{"compound": "PdMo", "space_group": "Pmma", "system": "(100) plane strained biaxially by +3%", "method": "DFT-r2SCAN", "volume [Å^3/atom]": 15.6}
{"compound": "Ga6NP5", "space_group": "P3m1", "system": "(0001) plane strained biaxially by -1%", "method": "SCAN+rVV10", "volume [Å^3/atom]": 18.3}
{"compound": "Al2Ga2NSb3", "space_group": "P3m1", "method": "DFT-r2SCAN", "volume [Å^3/atom]": 24.2}
{"compound": "Pd6MnTa", "space_group": "P4/mmm", "method": "DFT-HSE06", "volume [Å^3/atom]": 15.1}
{"compound": "TiMgN2", "space_group": "R-3m", "method": "r²SCAN+D3(BJ)", "volume [Å^3/atom]": 9.6}
{"compound": "ZrHfSr2P4", "space_group": "Imma", "method": "DFT-PBEsol", "volume [Å^3/atom]": 21.8}
{"compound": "ilmenite-type ZnSnO3", "space_group": "R-3", "system": "-1% uniaxial strain along [0001]", "method": "DFT-PBEsol", "volume [Å^3/atom]": 11.4}
{"compound": "SiO2", "space_group": "P1", "system": "+2% axial strain in the [100] direction", "method": "Tersoff (force field)", "volume [Å^3/atom]": 18.8, "experimental value": "unstrained SiO2 (P1): volume 14.74 Å³/atom (diffraction)"}